Simulation summary

| Crystal | Symmetry | Case | Method | Result | experiment |
|---|---|---|---|---|---|
| Cu3 Se3 Y1 | R-3, #148 | - | DD-r²SCANH with spin-orbit coupling | calculated band gap 1.9 eV | Cu3 Se3 Y1 (trigonal, P-3): band gap 0.88 eV (thermal gap from conductivity) |
| lithium tetrafluoroborate | P3_121, #152 | - | PBE | volume 14 Å³/atom | volume 12.67 Å³/atom (200 K, diffraction) |
| manganese(II) bromide | P-1, #2 | - | r²SCAN+U+rVV10 | largest atomic moment 4.55 μB; magnetisation 0.49 T; lead of parallel spins over the best other order -15 meV per magnetic atom | MnBr2 (CdI2 type, P-3m1): ordered moment 5 μB (for Mn) |
| F6 Li1 Ru1 | R-3, #148 | bands: r2scan | r2SCAN | width W of the frontier d bands 0.38 eV; strongest hopping in the frontier d bands 0.042 eV; spread of the frontier d orbitals' levels 0.02 eV | - |